{"compound": "SnIn2CoAu4", "space_group": "No. 25", "method": "r²SCAN", "volume per atom [Å^3/atom]": 19.7}
{"compound": "Ga8NiY2", "space_group": "No. 123", "method": "GGA-PBE", "computed Eg sampled on the k-grid (possibly larger than the full-zone gap, set to 0 when less than 0.1 eV) [eV]": 0.00}
{"compound": "NdOBr", "space_group": "Cmme", "system": "-0.75% uniaxial strain along [100]", "method": "GGA-PBEsol", "volume per atom [Å^3/atom]": 19.8, "expt.": "unstrained NdOBr (P4/nmm): volume = 20.49 Å³/atom (diffraction)"}
{"compound": "NiMnInAl", "space_group": "No. 123", "system": "+3% biaxial strain in the (001) plane, other dimensions held", "method": "GGA-PBE", "magnetization M [μ_B/atom]": 0.76}
{"compound": "Cr2MgO4", "space_group": "No. 227", "system": "on the lattice of MgTi2O4", "method": "GGA-PBEsol", "bulk modulus B0 [GPa]": 158, "expt.": "unstrained Cr2MgO4 (spinel, Fd-3m): bulk modulus = 189 GPa"}
{"compound": "AlCs3O3", "space_group": "No. 14", "method": "GGA-PBEsol", "volume per atom [Å^3/atom]": 23.1}
{"compound": "Sn4NiAu3", "space_group": "No. 164", "method": "GGA-PBEsol", "formation energy per atom [eV per atom]": -0.24}
{"compound": "tetragonal perovskite TiPbO3", "system": "+2.4% uniaxial strain along [001]", "method": "GGA-PBE", "avg. transverse strain εT [%]": -0.422}
{"compound": "rock-salt LiCl", "space_group": "Fm-3m", "system": "at 6 GPa", "method": "revPBE+D3(BJ)", "conduction-band effective mass [m_0]": 0.41}
{"compound": "CaHfNi4Si4", "space_group": "C2/m", "system": "+1% uniaxial strain along [100]", "method": "PET-OMat-S (machine-learned potential)", "elastic strain energy [meV per atom]": 0.675, "axial stress under uniaxial loading (tensile positive) [GPa]": 1.518}
{"compound": "anatase TiO2", "system": "at 8 GPa", "method": "PET-OMAD-S (machine-learned potential)", "volume per atom [Å^3/atom]": 10.8, "expt.": "TiO2 (I41/amd) at ambient pressure: volume = 11.36 Å³/atom (diffraction)"}
{"compound": "Zr3Hf2N5", "space_group": "No. 166", "system": "+1.5% biaxial strain in the (0001) plane", "method": "GGA-PBE", "lattice strain Δd/d0 of the (0001) planes [%]": -1.274}
{"compound": "Cr", "space_group": "No. 229", "method": "r²SCAN", "volume per atom [Å^3/atom]": 11.2, "expt.": "volume = 11.99 Å³/atom (diffraction)"}
{"compound": "Pd3Na", "space_group": "No. 139", "system": "+1% biaxial strain in the (001) plane", "method": "GGA-PBEsol", "lattice strain Δd/d0 of the (001) planes [%]": -1.351}
{"compound": "NbTiHf2N4", "space_group": "No. 65", "method": "TPSS", "computed bandgap [eV]": 0.00}
{"compound": "TiMoTe4", "space_group": "No. 123", "system": "-1.5% biaxial strain in the (001) plane", "method": "GGA-PBEsol", "lattice strain Δd/d0 of the (001) planes [%]": 1.615}
{"compound": "WZrPBr", "space_group": "No. 25", "method": "PET-OMAD-S (machine-learned potential)", "formation energy per atom [eV per atom]": -0.44}
{"compound": "SnCdZn3Ag3", "space_group": "No. 25", "system": "+1.6% biaxial strain in the (100) plane", "method": "r²SCAN", "remark": "doubtful: the k-mesh, or the interpolation on it, may be too coarse", "D(E) averaged from about 0.2 eV below to about 0.2 eV above EF [states/eV per atom]": 0.265}
{"compound": "Cu2AgSb", "space_group": "No. 216", "system": "at 6 GPa", "method": "DFT-LDA", "volume per atom [Å^3/atom]": 14.9}
{"compound": "MoVS3Te", "space_group": "P3m1", "system": "+2.4% biaxial strain in the (0001) plane, other dimensions held", "method": "DFT-LDA", "remark": "doubtful: the average over energy may be far from the value at the Fermi level itself, and can even change the other way", "D(E) averaged from about 0.2 eV below to about 0.2 eV above EF [states/eV per atom]": 0.527, "spin polarization around the Fermi energy [%]": -27.88}
{"compound": "HfSi2O6", "space_group": "No. 21", "method": "MACE-MPA-0 (machine-learned potential)", "volume per atom [Å^3/atom]": 17.1}
{"compound": "defect chalcopyrite Ga2HgS4", "space_group": "No. 82", "system": "+1% biaxial strain in the (001) plane", "method": "GGA-PBEsol", "volume per atom [Å^3/atom]": 22.4, "expt.": "unstrained Ga2HgS4 (I-4): volume = 22.21 Å³/atom (diffraction)"}
{"compound": "Al2YBN4", "space_group": "No. 156", "method": "HSE", "computed bandgap [eV]": 2.98}
{"compound": "ZnFe5O8", "space_group": "No. 216", "system": "+1% uniaxial strain along [111], other dimensions held", "method": "GGA-PBEsol", "remark": "not the ground state", "average distance from each atom to its closest neighbor [angstrom]": 1.920, "shortest center-to-vertex distance in the O coordination polyhedron [angstrom]": 1.909, "longest center-to-vertex distance in the O coordination polyhedron [angstrom]": 1.950}
{"compound": "Ga3InSe2S2", "space_group": "No. 156", "method": "MACE-MPA-0+D3(BJ) (machine-learned potential)", "remark": "without LO-TO splitting", "top zone-centre optical mode [cm-1]": 311}
{"compound": "GaSc4N5", "space_group": "No. 166", "method": "GGA-PBEsol", "computed bandgap [eV]": 0.28}
{"compound": "hcp Al", "method": "PBE+D3(BJ)", "D(E) averaged from about 0.2 eV below to about 0.2 eV above EF [states/eV per atom]": 0.404, "average Fermi velocity [10⁵ m/s]": 15.16}
{"compound": "GeBiInTe4", "system": "nanosheet", "method": "GLLB-SC", "computed bandgap [eV]": 0.88}
{"compound": "Mn2ZnS4", "space_group": "No. 227", "method": "GGA-PBEsol", "D(E) averaged from about 0.4 eV below to about 0.4 eV above EF [states/eV per atom]": 0.587, "spin polarization around the Fermi energy [%]": -68.66, "maximum local spin moment [Bohr magnetons]": 2.027}
{"compound": "Mo2WS6", "space_group": "No. 156", "system": "-1% uniaxial strain along [11-20]", "method": "PBE+D3(BJ)", "mh* (harmonic average over directions) [m_0]": 0.702, "elastic strain energy [meV per atom]": 1.315, "axial stress under uniaxial loading (tensile positive) [GPa]": -2.328}
{"compound": "Al5CuW2", "space_group": "No. 123", "system": "+1.6% biaxial strain in the (110) plane", "method": "GGA-PBE", "remark": "doubtful", "D(E) averaged from about 0.2 eV below to about 0.2 eV above EF [states/eV per atom]": 0.129, "direction-averaged in-plane stress σip (positive for tension) [GPa]": 5.793}
{"compound": "CuCsCl3", "space_group": "No. 20", "system": "+1% biaxial strain in the (001) plane", "method": "SevenNet-0 (machine-learned potential)", "volume per atom [Å^3/atom]": 29.4, "expt.": "unstrained CuCsCl3 (P6122): volume = 26.94 Å³/atom (diffraction)"}